Computed values

With DFT-r2SCAN, we obtain for Hf$_{3}$O$_{5}$ (space group P6$_{3}$/mmc, no. 194) a volume of 12.1 Å³ per atom.

Calculations on CaTm4OsTe4 (space group I4/m) with r2SCAN+rVV10 yield a volume of 28.4 Å³ per atom.

With rev-vdW-DF2, we obtain for orthorhombic PdS2 (space group Pbca) a volume of 19.1 Å³ per atom. Experiment gives it a volume of 18.99 Å³/atom (diffraction).

With DFT-r2SCAN, we obtain for LiCu$_{3}$Ti$_{2}$O$_{6}$ (space group C2/m, no. 12) a volume of 11.0 Å³ per atom.

With DFT-HSE06, we obtain for Ta3N5 (space group Cmcm) a volume of 12.7 Å³ per atom. As measured, it has a volume of 12.73 Å³/atom (diffraction).

Calculations on Ag$_{3}$NiNbO$_{5}$ (space group P4mm, no. 99) with r2SCAN+U yield a volume of 13.9 Å³ per atom.

Calculations on InHfSbS$_{5}$ (space group Pnma, no. 62) with r2SCAN+rVV10 yield a volume of 22.3 Å³ per atom.

Calculations on Ti2Co2NiCuIn2 (space group P-4m2) with DFT-r2SCAN yield a volume of 14.3 Å³ per atom.

With DFT-r2SCAN, we obtain for Mn$_{3}$TiN$_{3}$ (space group P4/mmm, no. 123) a volume of 10.2 Å³ per atom.

Calculations on Sn$_{3}$O$_{5}$Te (space group P2$_{1}$, no. 4) with r2SCAN+rVV10 yield a volume of 16.1 Å³ per atom.

Calculations on HgCdSi$_{2}$P$_{4}$ (space group I$\bar{4}$, no. 82) with DFT-HSE06 yield a volume of 21.2 Å³ per atom.

Calculations on GeIrO$_{4}$ (space group P2$_{1}$/c, no. 14) with DFT-r2SCAN yield a volume of 10.0 Å³ per atom.